We ran DFT (PBEsol) on AgAu3O2 in R-3m and found that its computed VBM–CBM gap is 0.78 eV.
We ran DFT (PBEsol) on anduoite (RuAs2) and found that its computed VBM–CBM gap is 0.45 eV. In experiments on it, the band gap is 0.8 eV.
We ran SCAN on trigonal WSSe in #164 and found that its computed VBM–CBM gap is 0.86 eV. In experiments on WSSe (P3m1), the optical gap is 1.9 eV (film, 1 layer, 0 K, photoluminescence).
We ran PBE+D3(BJ) on trigonal ordered Cd0.5Zn0.5S0.5Se0.5 in #156 ((0001) in-plane biaxial strain of +2.4%) and found that its computed VBM–CBM gap is 1.20 eV. In the lab, Cd0.5Zn0.5S0.5Se0.5 (wurtzite, P63mc) shows a band gap of 2.43 eV (film, 300 K, optical transmission).